[PET-OMAD-S (machine-learned potential)] ordered AgCl0.5I0.5 [P3m1, No. 156], +1% uniaxial strain parallel to [11-20]: elastic strain energy = 0.123 meV/atom, longitudinal stress in uniaxial tension (+) or compression (−) = 0.136 GPa
[SevenNet-l3i5 (machine-learned potential)] Na3RuF7 [Cm, No. 8]: B0 = 28 GPa
[r2SCAN0] InCuTiCl6 [P312, No. 149], +0.75% isotropic strain within the (0001) plane: calculated minimum direct band gap = 2.428 eV
[DFT-PBEsol] SnS (stannous sulfide) [P6_3mc, No. 186], pressure: 1.5 GPa: calculated band gap = 0.42 eV; vs measured: SnS (orthorhombic, Pnma) at ambient pressure: band gap = 1.08 eV
[DFT-r2SCAN] Li2TaO3 [Immm, No. 71]: formation energy from the elements = -2.62 eV/atom
[DFT-PBEsol] MnFePd2 [I4/mmm, No. 139] (remark: not the ground state; doubtful: it relaxed to a cell whose proportions differ from the given one's by over 8%): average volume per atom = 13.7 Å^3/atom
[DFT-PBEsol] Hf4CrAlN2 [P-6m2, No. 187] (remark: doubtful): average volume per atom = 14.9 Å^3/atom
[DFT-PBEsol] EuAgTeF [P4/nmm, No. 129], -1.5% uniaxial strain parallel to [110]: net magnetic moment μ = 1.75 μB/atom
[vdW-DF-cx] Ni2AuSn [Amm2] (remark: doubtful: it includes the strain energy of another functional's geometry): formation energy from the elements = 0.03 eV/atom
[DFT-r2SCAN] UCd2O5 [C2/c, No. 15], +2% isotropic strain within the (001) plane: static k value = 14.4
[rigid-ion Morse (force field)] Mg2Co5O7 [Imm2, No. 44]: B0 = 119 GPa
[DFT-r2SCAN] Zr2MoSi2 [P4/mbm, No. 127]: N(E) within ~0.2 eV of EF = 0.340 states/eV per atom
[MS-B86bl] Co4PtAl5 [P4/mmm, No. 123]: N(E) within ~0.2 eV of EF = 0.285 states/eV per atom
[DFT-HSE06] Cd2PbS3 [P-3m1, No. 164]: calculated band gap = 1.33 eV
[DD-r2SCANH] HgCN2 (mercuric cyanamide) [P2_1/c, No. 14]: onset of the high-absorption region (α ≥ 10/μm) = 4.662 eV, reflectance (589 nm) = 12.64 %, refractive index at 589 nm = 2.103, Im(ñ) at 589 nm = 0.000, refractive index at 193 nm = 2.142, Im(ñ) at 193 nm = 1.048
[PET-OMat-S+D3(BJ) (machine-learned potential)] C7H7ClO4 [P-1, No. 2]: average volume per atom = 10.1 Å^3/atom; vs measured: volume = 10.36 Å³/atom (120 K, diffraction)
[DFT-PBEsol] PtPdNi2SiGe3 [Pm, No. 6], -2.4% uniaxial strain parallel to [001]: average volume per atom = 14.2 Å^3/atom
[DFT-r2SCAN] HfFeIr2 [P4/mmm, No. 123] (remark: doubtful: it relaxed to a cell whose proportions differ from the given one's by over 8%): second-order elastic constant C12 = 176.0 GPa, second-order elastic constant C13 = 199.3 GPa, second-order elastic constant C33 = 361.8 GPa, second-order elastic constant C44 = 88.93 GPa, highest spin moment of any atom = 3.237 Bohr magnetons, ν (Hill average) = 0.331
[PET-MAD-S 1.6 (machine-learned potential)] TlNa2Bi [Pmmn]: formation energy from the elements = -0.36 eV/atom
[DFT-r2SCAN] orthorhombic AgCNS: CBM effective mass = 0.82 m0
[BEEF-vdW] Zr4SSe6Te [P3m1, No. 156]: N(E) within ~0.4 eV of EF = 0.223 states/eV per atom
[DFT-PBEsol] Al5PtPd2 [I4/mmm] (remark: without LO-TO splitting): highest optical phonon frequency at Γ = 355 cm-1
[PET-MAD-S 1.6 (machine-learned potential)] MgSn2CdTe4 [P2/m, No. 10]: Voigt–Reuss–Hill shear modulus = 21.45 GPa, E_Hill = 55.07 GPa, ν (Hill average) = 0.284, longitudinal sound velocity vl (polycrystalline) = 3.401 km/s, aggregate shear-wave velocity VS = 1.869 km/s, θD^el = 199.8 K
[DFT-PBEsol] Co2LiSi [Fm-3m, No. 225], using the Co2FeSi cell parameters: calculated band gap = 0.00 eV
[r2SCAN+rVV10] Mg2Ge2Se3Te3 [Cm, No. 8], +1% isotropic strain within the (001) plane: N(E) within ~0.2 eV of EF = 0.099 states/eV per atom, elastic strain energy = 0.903 meV/atom, ⟨σ∥⟩ (tension positive) = 0.543 GPa
[DFT-HSE06] TiMoReS6 [P3m1, No. 156], pressure: 1 GPa: N(E) within ~0.2 eV of EF = 0.224 states/eV per atom, electron spin polarization in an energy window around EF = 62.70 %, highest spin moment of any atom = 0.424 Bohr magnetons
[mBEEF] C6H7FO3 [P1, No. 1], pressure: 4 GPa: hole conductivity effective mass (directional harmonic mean) = 5.301 m0
[MACE-MPA-0 (machine-learned potential)] Pt2Ni [Cmcm], on the lattice of Ir2Ni: B0 = 318 GPa
[DFT-r2SCAN] LuFeSi [Pnma, No. 62], using the ScFeSi cell parameters: mean nearest-neighbour distance = 2.434 Å, mean bond length between the Lu site and its 16 nearest neighbours = 2.972 Å
[SCAN] BaCaRuAlO6 [F-43m, No. 216] (remark: not the ground state): highest spin moment of any atom = 1.909 Bohr magnetons
[PET-OMat-S (machine-learned potential)] Pt2Si (diplatinum silicide) [P-62m, No. 189], +2.25% [1-100]/[0001] shear strain: elastic strain energy = 1.799 meV/atom, σ_shear = 1.706 GPa
[DFT-r2SCAN] ReWCr10 [P-1], +1% biaxial strain in the (001) plane: cell length a = 4.833 Å, lattice parameter b = 5.845 Å, unit cell dimension c = 6.277 Å, volumetric mass density = 10.07 g/cm3, mean nearest-neighbour distance = 2.475 Å, minimum distance from Re to its nearest neighbors = 2.538 Å